Calculated properties

| Formula | Space group | Case | Functional | Remark | Result | measured |
|---|---|---|---|---|---|---|
| SrPbRu2O6 | Pmma | Pmma-type order, 67% pairs of dissimilar atoms | LDA | doubtful: it includes the strain energy of another functional's geometry | relative energy E_rel (reference: Imm2 ordering) 3.417 meV atom⁻¹ | - |
| PbSnO3 | P4mm | - | r2SCAN | - | cell volume per atom 13.6 Å^3/atom | PbSnO3 (Fd-3m): volume = 15.39 Å³/atom (diffraction) |
| Co3Cu4 | R-3m | biaxially strained by +3% in the (0001) plane | MEAM (force field) | - | cell volume per atom 12.0 Å^3/atom | - |
| In2B4As3P3 | Amm2 | - | PET-OMat-S (machine-learned potential) | doubtful: it includes the strain energy of another functional's geometry | enthalpy of formation 0.21 eV/atom | - |